formula	space group	system	measured	functional	remark	result
orthorhombic ScZrZn<sub>2</sub>(010) surface	Cmcm	4.7 Å thin film	-	BEEF-vdW	-	work function φ 3.60 eV
cubic Ba<sub>2</sub>CaWO<sub>6</sub>(110) surface	Fm-3m	11.8 Å thin film	bulk Ba2CaWO6 (I4/m): optical gap 3.6 eV (at room temperature, from the onset of optical absorption)	HISS+SOC	-	computed band-gap energy 4.58 eV
Y4Ag	I4/mmm	(101) surface, 10.4 Å film	-	SOGGA	-	D(E) averaged from about 0.2 eV below to about 0.2 eV above E<sub>F</sub> 1.562 states/eV per atom
CaPd6As4	P-6m2	neutral As vacancy (6-fold site), 33-atom cell	-	DFT (r2SCAN)	-	D(E) averaged from about 0.4 eV below to about 0.4 eV above E<sub>F</sub> 0.516 states/eV per atom
trigonal Ta<sub>4</sub>NbCN<sub>4</sub>	P3m1	substitutional molybdenum impurity at the niobium site, 1 out of 4	-	DFT (r2SCAN)	-	a 2.954 Å; unit-cell edge length c 14.38 Å; mean dopant–neighbour distance over the 6 closest atoms 2.230 Å; change in cell volume per atom -0.484 %
orthorhombic Ti<sub>3</sub>Pd<sub>3</sub>GeSi<sub>2</sub>	Imm2	-	-	optPBE-vdW	-	energy at which optical absorption first reaches 10 per micrometre 1.475 eV; optical reflectivity at a wavelength of 589 nm 63.59 %; refractive index at 589 nm 4.200; imaginary part of the refractive index at 589 nm 4.370; refractive index at 193 nm 1.001; imaginary part of the refractive index at 193 nm 2.484
monoclinic K<sub>2</sub>HgCl<sub>4</sub>(010) surface	C2/m	6.2 Å thin film	-	WC	-	computed band-gap energy 1.93 eV
Sc2NiGa	P4/mmm	(110) surface, 6.8 Å film	-	hybrid DFT (HSE06)	-	computed band-gap energy 0.00 eV
Sb8Te3	C2/m	neutral N interstitial, 33-atom cell, Sb-rich	-	r2SCAN+D3(BJ)	-	E<sub>form</sub> 2.42 eV
orthorhombic Fr<sub>4</sub>Zn<sub>2</sub>Cd<sub>2</sub>SbAs<sub>3</sub>	Imm2	-	-	hybrid DFT (HSE06)	-	volume per atom 36.2 A^3/atom
orthorhombic CaCu<sub>2</sub>As<sub>2</sub>	Cmme	substitutional zinc impurity at the copper site (5-fold site), 1 out of 12	-	MACE-MPA-0 (machine-learned potential)	-	substitution energy E<sub>sub</sub> 0.13 eV
hexagonal Mg<sub>3</sub>PdAl<sub>3</sub>Ge<sub>2</sub>	P-62m	-	-	DFT (PBEsol)	-	D(E) averaged from about 0.4 eV below to about 0.4 eV above E<sub>F</sub> 0.239 states/eV per atom
orthorhombic Cs<sub>4</sub>Na<sub>2</sub>Li<sub>2</sub>TeSe<sub>3</sub>	Fmm2	-	-	hybrid DFT (HSE06)	-	computed band-gap energy 3.22 eV
tetragonal Sn<sub>5</sub>Pb<sub>3</sub>S<sub>2</sub>Se<sub>2</sub>Te<sub>4</sub>	I4mm	-	-	DFT (PBEsol)	-	theoretical density 6.961 g/cm³; mean nearest-neighbour (NN) spacing 2.930 Å; a 6.154 Å; unit-cell edge length c 24.54 Å; Pb–neighbour distance averaged over the 6 closest atoms 3.080 Å; Sn–neighbour distance averaged over the 6 closest atoms 3.075 Å
cubic Ta<sub>5</sub>W<sub>3</sub>	Im-3m	-	-	PET-MAD-S 1.6 (machine-learned potential)	-	formation energy from the elements -0.06 eV atom⁻¹
wurtz-stannite MgCu<sub>2</sub>SiS<sub>4</sub>	-	-	band gap 3.2 eV (powder, UV/Vis/NIR diffuse reflectance)	hybrid DFT (HSE06)	-	computed largest gap near E<sub>F</sub> 3.056 eV; computed E<sub>gap</sub> (HOMO-LUMO) 3.056 eV
monoclinic Y<sub>5</sub>HfP<sub>6</sub>	C2/m	-	-	DFT (r2SCAN)	-	formation energy from the elements -1.81 eV atom⁻¹
AlB2-type TiB<sub>2</sub>	P6/mmm	-	band gap 0 eV (a metal, no gap)	BLYP	-	computed band-gap energy 0.00 eV
tetragonal SrMg<sub>2</sub>AuGa	I4mm	substitutional calcium impurity at the magnesium site, 1 out of 10	-	vdW-DF-C09	-	D(E) averaged from about 0.4 eV below to about 0.4 eV above E<sub>F</sub> 0.588 states/eV per atom
orthorhombic LaUW<sub>2</sub>B<sub>8</sub>	Amm2	-	-	DFT (r2SCAN)	-	net spin moment 0.18 μB/atom
orthorhombic HfPtPd<sub>2</sub>(001) surface	Cmcm	9.2 Å thin film	-	hybrid DFT (HSE06)	doubtful: it includes the strain energy of another functional's geometry	surface energy 1.65 J/m²
tetragonal TaCu<sub>5</sub>	P4/mmm	-	-	OFR2	-	D(E) averaged from about 0.2 eV below to about 0.2 eV above E<sub>F</sub> 0.510 states/eV per atom
trigonal Ga<sub>3</sub>Al<sub>3</sub>P<sub>4</sub>As<sub>2</sub>	P3m1	neutral vacant gallium site (site 1 of 3), 48-site supercell	-	r2SCAN+D3(BJ)	doubtful: the moment doesn't fit the electron count, so bands are partly filled on this k-mesh	total spin moment m<sub>s</sub> of the cell 1.222 Bohr magnetons; largest atomic spin magnetic moment 0.384 Bohr magnetons
tetragonal ordered Mg<sub>0.4</sub>Cd<sub>0.6</sub>Se	I-4m2	substitutional iodine impurity at the selenium site (site 1 of 3), 1 out of 25	-	DFT (r2SCAN)	-	computed largest gap near E<sub>F</sub> 1.780 eV; computed E<sub>gap</sub> (HOMO-LUMO) 0.000 eV